Calculated properties

alpha-LiFeO2-type LiInO₂, +2% (001) biaxial strain / GLLB-SC (remark: doubtful) / harmonic mean of the directional hole effective masses: 1.375 mₑ
CaF2 (space group Fm-3m), at 4 GPa / GGA-PBE (remark: without LO-TO splitting) / ω_max(Γ): 329 cm⁻¹; vs observed: CaF2 (fluorite, Fm-3m) at ambient pressure: highest zone-centre phonon 323 cm⁻¹ (single crystal, 300 K, Raman spectroscopy)